Computed values

MgHfN2 (R-3m) by HSE06 => calculated Eg^dir 3.168 eV
3R-YCuO2, under +3% shear between [11-20] and [1-100] by LDA => calculated Eg^dir 2.713 eV
monoclinic ZrSn2Se6 (C2/m, No. 12) by r2SCAN+D3(BJ) => calculated Eg^dir 0.635 eV
beta-cristobalite silicon dioxide (I-42d, No. 122) by HSE06 => calculated Eg^dir 7.594 eV [experiment: SiO2 (P42/mnm): optical gap 8.75 eV (single crystal, 290 K, optical absorption threshold)]
pyrite-type ruthenium ditelluride, P = 3 GPa by HSE06 => calculated Eg^dir 0.992 eV
hexagonal Al5C3N (P63mc, No. 186), uniaxial [11-20] strain of +1% by HISS => calculated Eg^dir 2.897 eV
2H-WSe2 (P63/mmc) by HSE06 => calculated Eg^dir 1.935 eV [experiment: smallest direct gap 1.73 eV (2H)]
rhombohedral NaBa2AgBr6 (R3, No. 146) by r2SCAN+SOC => calculated Eg^dir 3.614 eV
monoclinic InTaSe4 (P2/c, No. 13) by HSE06 (remark: doubtful) => calculated Eg^dir 0.422 eV
tetragonal CuZn2AlS4 (I-4, No. 82) by HSE06 => calculated Eg^dir 2.978 eV
rhombohedral MgCN2 (magnesium cyanamide) (R-3m, No. 166), P = 16 GPa by PBEsol => calculated Eg^dir 4.611 eV
tetragonal ordered MgSe0.5Te0.5 (P4/mmm, No. 123), under +2.25% shear between [100] and [001] by DD-PBE0 => calculated Eg^dir 1.547 eV
monoclinic ordered Cs0.5K0.5LiSnS2 (Cm, No. 8) by PBE0 => calculated Eg^dir 3.046 eV
rhombohedral Sr2AgP (R-3m, No. 166) by HSE06 => calculated Eg^dir 1.296 eV
monoclinic Na2Li2TiO4 (C2/m, No. 12) by RS-DDH+SOC => calculated Eg^dir 5.343 eV
hexagonal Al4SiC4 (P63mc, No. 186), +1.5% (0001) biaxial strain, out-of-plane dimension fixed by HSE06 => calculated Eg^dir 2.644 eV, strain energy 7.669 meV per atom, average in-plane stress (tensile positive) 7.098 GPa [experiment: unstrained Al4SiC4 (hexagonal wurtzite-type Al4SiC4, P63mc): smallest direct gap 3.2 eV (phase modulated spectroscopic ellipsometry)]
monoclinic ScPS2 (Cm, No. 8) by HSE06 => calculated Eg^dir 1.947 eV, harmonic mean of the directional hole effective masses 0.946 m0
YInN2 (I41/amd) by r2SCAN+rVV10 => calculated Eg^dir 1.784 eV
rhombohedral LiInS2 (lithium indium sulfide) (R-3m, No. 166) by CAM-B3LYP => calculated Eg^dir 5.640 eV [experiment: LiInS2 (Pna21): band gap 3.57 eV (298 K)]
tetragonal ordered CdS0.5Te0.5 (P-4m2, No. 115), +3.6% [100] uniaxial strain, lateral dimensions fixed by TASK => calculated Eg^dir 1.652 eV
tetragonal BeZnSe2 (P-4m2, No. 115) by B1WC => calculated Eg^dir 3.359 eV
orthorhombic ordered Mg0.875Hg0.125O (Cmmm, No. 65) by EV93 => calculated Eg^dir 2.356 eV
MgO2 (Pa-3) by DD-r2SCANH => calculated Eg^dir 9.119 eV [experiment: MgO2 (Pa-3): optical gap 4.41 eV (nanostructure, UV-Vis absorption)]
GeClI (Pnma) by SCAN0 => calculated Eg^dir 4.086 eV
rhombohedral Pb3Zn2Te5 (R3m, No. 160) by r2SCAN+rVV10+SOC => calculated Eg^dir 0.755 eV
triclinic NbS2F2 (P-1, No. 2) by DD-RSH-CAM => calculated Eg^dir 3.626 eV
ceria (cerium(IV) oxide), (111) in-plane biaxial strain of +1% by HSE06 => calculated Eg^dir 3.728 eV, strain energy 1.786 meV per atom, average in-plane stress (tensile positive) 2.326 GPa [experiment: unstrained CeO2 (cubic fluorite, Fm-3m): smallest direct gap 3.27 eV (powder, UV-vis absorption)]
TiSiO4 (I-4), -1.5% biaxial strain in the (001) plane by GW (G0W0@HSE06) (remark: doubtful: the result may owe much to the strain of another method's geometry) => calculated Eg^dir 7.746 eV
orthorhombic ordered MgZn0.5Cd0.5TiO4 (Imm2, No. 44) by TASK => calculated Eg^dir 3.212 eV
trigonal LaTiTaO6 (P-31c, No. 163), (0001) in-plane biaxial strain of +1% by DD-PBE0 => calculated Eg^dir 5.685 eV
tetragonal NaIn3P2Te2 (P-4m2, No. 115) by HSE06 => calculated Eg^dir 1.279 eV
monoclinic PbCdSTe (Cm, No. 8), using the PbGeSTe cell parameters by HSE06 (remark: doubtful: the k-points may have missed a band edge, or a crossing of bands) => calculated Eg^dir 0.924 eV